Computed values

tetragonal silicon(IV) sulfide, -0.8% biaxial strain in the (001) plane by PET-OMAD-S (machine-learned potential) → volume 21.6 Å³ per atom [experiment: unstrained SiS2 (I-42d): volume = 21.34 Å³/atom (diffraction)]
orthorhombic copper dioxide (CuO₂) in Cmcm by PBE+D3(BJ) → volume 9.7 Å³ per atom [experiment: CuO2 (Fmmm): volume = 18.93 Å³/atom (diffraction)]
SbB2N3 in C2/m by DFT (PBEsol) (remark: doubtful) → volume 13.3 Å³ per atom
rhombohedral Mg6 O7 Zn1 in R3̄m, +1% biaxial strain in the (11-20) plane by DFT (PBE) → volume 9.8 Å³ per atom
cubic Cd1 In4 O8 Zn1 in F4̄3m, +0.75% uniaxial strain along [001] by MACE-MPA-0 (machine-learned potential) → volume 13.9 Å³ per atom
Ba2FeMoO6 in P4/mmm, P4/mmm order with 67% unlike pairs by SevenNet-0 (machine-learned potential) → volume 13.8 Å³ per atom [experiment: Ba2FeMoO6 (Fm-3m): volume = 13.13 Å³/atom (diffraction)]
tetragonal Cu1 Ir2 in I4/mcm by SevenNet-0 (machine-learned potential) → volume 14.2 Å³ per atom
rhombohedral Hg1 Mg1 in R3̄m by DFT (PBE) → volume 22.8 Å³ per atom [experiment: Hg1 Mg1 (Pm-3m): volume = 20.35 Å³/atom (diffraction)]
Ta2W3N5 in P-6m2 by rSCAN → volume 10.4 Å³ per atom
cubic Ba1 O6 Pb1 Sn1 Ti1 in F4̄3m, +2.4% uniaxial strain along [001] by PET-OMAD-S (machine-learned potential) → volume 13.2 Å³ per atom
cubic zinc telluride, at 2 GPa by RPBE → volume 29.4 Å³ per atom [experiment: ZnTe (F-43m) at ambient pressure: volume = 28.22 Å³/atom (diffraction)]
tetragonal Al2 Co4 Nb1 Ti1 in P4̄m2, -1% biaxial strain in the (001) plane by PET-OMat-S (machine-learned potential) → volume 12.8 Å³ per atom
tetragonal Nb1 O4 Ti1 in I4̄m2 by MACE-MPA-0 (machine-learned potential) → volume 12.5 Å³ per atom
monoclinic Al4 As2 N1 P1 in Cm, -1.5% biaxial strain in the (001) plane by r2SCAN meta-GGA → volume 18.2 Å³ per atom
cubic C1 O4 Si1 in F4̄3m by SevenNet-l3i5 (machine-learned potential) → volume 13.5 Å³ per atom
monoclinic hafnium zirconate (HfZrO₄) in Pc by rVV10 → volume 11.6 Å³ per atom
rhombohedral Se1 Sn5 Te4 in R3̄m, -0.5% biaxial strain in the (0001) plane by MACE-MPA-0 (machine-learned potential) → volume 31.5 Å³ per atom
CuSrLaTeO6 in F-43m by DFT (PBE) → volume 13.3 Å³ per atom
hexagonal Al3 C4 Hf2 in P6₃/mmc by SevenNet-l3i5 (machine-learned potential) → volume 11.9 Å³ per atom
chalcopyrite CuAlS2 in I-42d, +1% uniaxial strain along [001] by DFT-LDA → volume 17.8 Å³ per atom [experiment: unstrained CuAlS2 (I-42d): volume = 18.38 Å³/atom (diffraction)]
orthorhombic Mg1 O2 Zn1 in Pmn2₁, +0.8% biaxial strain in the (001) plane by AM05 → volume 12.1 Å³ per atom
L12 Fe₃Pt in Pm3̄m by LAK → volume 13.8 Å³ per atom [experiment: volume = 12.97 Å³/atom (diffraction)]
LiScHf2O6 in Pmm2 by PW91 → volume 14.0 Å³ per atom
trigonal As2 Mn1 V1 in P3̄m1 by DFT (PBEsol) → volume 14.9 Å³ per atom